DFT results

* trigonal CsI2Na [P-3m1]: MACE-MPA-0 (machine-learned potential) atomic volume 46 Å³ per atom
* monoclinic B5GaP6 [Cm]: GFN1-xTB (tight binding) atomic volume 14 Å³ per atom
* rhombohedral AlO4ScZn [R3m], (0001) plane strained biaxially by +0.75%: LDA atomic volume 11 Å³ per atom
* hexagonal Ag3Au [P63/mmc]: PET-OMat-S (machine-learned potential) atomic volume 18 Å³ per atom
* trigonal Ga3InS2Se2 [P3m1]: PBE+D4 atomic volume 24 Å³ per atom
* HfWO5 [I4mm]: PET-MAD-S 1.6 (machine-learned potential) atomic volume 19 Å³ per atom
* Pb2HgSn2Te5 [P4mm]: PBEsol atomic volume 30 Å³ per atom
* tetragonal BrCl2Cs3IK [P4/mmm]: LDA atomic volume 42 Å³ per atom
* monoclinic CO6SiSn [P2]: SevenNet-l3i5 (machine-learned potential) atomic volume 14 Å³ per atom
* rhombohedral HgPbSe2 [R-3m], at 1.5 GPa: PBE atomic volume 26 Å³ per atom
* monoclinic HfO8Si2Ti [P2]: r²SCAN atomic volume 10 Å³ per atom
* tetragonal BaCaO6Zr2 [P4/mmm], input structure: variant 1 in space group P4/mmm: PBE atomic volume 15 Å³ per atom
* La2TiO5 [Pnma], +1% biaxial strain in the (010) plane: r²SCAN atomic volume 16 Å³ per atom; vs experimental value: unstrained La2TiO5 (Pnma): volume 15.47 Å³/atom (diffraction)
* tetragonal AlInMn2Sn2 [P4mm], AFM stacking of FM (110) layers: LDA atomic volume 18 Å³ per atom
* monoclinic Hg7SSeTe5 [Cm]: SCAN atomic volume 32 Å³ per atom
* cubic K2PtH6 (potassium hexahydridoplatinate) [Fm-3m]: PET-OMat-S (machine-learned potential) atomic volume 15 Å³ per atom
* orthorhombic Co3PtRu2Si3 [Amm2]: PBEsol atomic volume 13 Å³ per atom
* monoclinic MoO8TaV [Cm], (100) plane strained biaxially by -3%: PET-OMat-S (machine-learned potential) atomic volume 13 Å³ per atom
* tetragonal CuMnZn2 [P4/mmm]: MACE-MPA-0 (machine-learned potential) atomic volume 13 Å³ per atom
* β-lithium aluminide, uniaxially strained by +1% along [001]: PET-OMAD-S (machine-learned potential) atomic volume 16 Å³ per atom
* orthorhombic BaBiMnPb [Imm2], uniaxially strained by +1.2% along [001]: PBE atomic volume 33 Å³ per atom
* α-Ga2O3 [R-3c], +2.4% uniaxial strain along [11-20]: PBEsol atomic volume 10 Å³ per atom; vs experimental value: unstrained Ga2O3 (C2/m): volume 10.44 Å³/atom (273 K, diffraction)
* cubic Co7Ge6Zr4 [Im-3m], (111) plane strained biaxially by +3.6%: PBE atomic volume 15 Å³ per atom
* In4Ga2Sb3As3 [P-4m2], +2% uniaxial strain along [110]: PET-OMAD-S (machine-learned potential) atomic volume 30 Å³ per atom